DFT results

NaNbO3 [Pc]
functional: PBEsol
remark: without LO-TO splitting
highest zone-center phonon frequency: 903 cm⁻¹

KTaO3 [Pm-3m]
functional: r2SCAN
remark: without LO-TO splitting
highest zone-center phonon frequency: 531 cm⁻¹
lab value: highest zone-centre phonon = 543 cm⁻¹ (powder, 300 K, infrared reflectivity)

LiAl3O4(OH)2 [R3m]
functional: r2SCAN
remark: without LO-TO splitting
highest zone-center phonon frequency: 2111 cm⁻¹

SrCu2O3 [Cmmm]
functional: r2SCAN+U
remark: without LO-TO splitting
highest zone-center phonon frequency: 600 cm⁻¹